PBEsol run on Ag2Al2S3Te (space group C2, no. 5) finished: volume = 23 Å³/atom
PBEsol run on Au3GaLa2 (space group Pmm2, no. 25) finished: volume = 23 Å³/atom
r2SCAN run on RbZnAs (space group P63/mmc) finished: volume = 28 Å³/atom
OFR2 run on ordered InAs0.25P0.75 (space group Pm-3m, no. 221), +1% strain applied along the [110] axis finished: volume = 21 Å³/atom
LDA run on RbSeTl (space group R3m, no. 160) finished: volume = 34 Å³/atom
AM05 run on ReV7 (space group I4/mmm, no. 139) finished: volume = 13 Å³/atom
r²SCAN+rVV10 run on CdFe2PSi (space group I4mm, no. 107) finished: volume = 13 Å³/atom
r2SCAN run on C6Mo3TiV2 (space group P3m1, no. 156) finished: volume = 10 Å³/atom
r²SCAN+D4 run on Bi2In4PSb (space group P-4m2, no. 115) finished: volume = 34 Å³/atom
r2SCAN run on Os3Al (space group Fm-3m) finished: volume = 14 Å³/atom
PBEsol run on WC-type BRu finished: volume = 10 Å³/atom
PBEsol run on Rh (space group R-3m, no. 166) finished: volume = 14 Å³/atom; vs experiment: Rh (Fm-3m): volume 13.75 Å³/atom (diffraction)
OFR2 run on Cu3Au-type PbPt3 finished: volume = 17 Å³/atom; vs experiment: volume 16.71 Å³/atom (diffraction)
r2SCAN run on CNTiV (space group R3m, no. 160) finished: volume = 9 Å³/atom
SOGGA run on C4Hf3Mo (space group Cmmm, no. 65) finished: volume = 12 Å³/atom
SevenNet-l3i5 (machine-learned potential) run on Hf2N2TiV (space group Pm, no. 6) finished: volume = 13 Å³/atom
HSE06 run on Pd2AgSb (space group Fm-3m) finished: volume = 17 Å³/atom
HSE06 run on ilmenite MgO3Ti finished: volume = 10 Å³/atom; vs experiment: volume 10.25 Å³/atom (diffraction)
r2SCAN run on MgInGaO4 (space group R3m), -2% biaxial strain in the (0001) plane finished: volume = 11 Å³/atom
HSE06 run on N2Zr3 (space group R-3m, no. 166), +2.4% strain applied along the [1-100] axis finished: volume = 15 Å³/atom
r2SCAN run on InLaOSe2 (space group Aem2, no. 39) finished: volume = 23 Å³/atom
BEEF-vdW run on AgGaSeTe (space group I212121, no. 24) finished: volume = 29 Å³/atom
r2SCAN run on PdRhTa2 (space group P4/mmm, no. 123) finished: volume = 16 Å³/atom
PET-OMat-S (machine-learned potential) run on Ca2F6Sr (space group P-31m, no. 162) finished: volume = 17 Å³/atom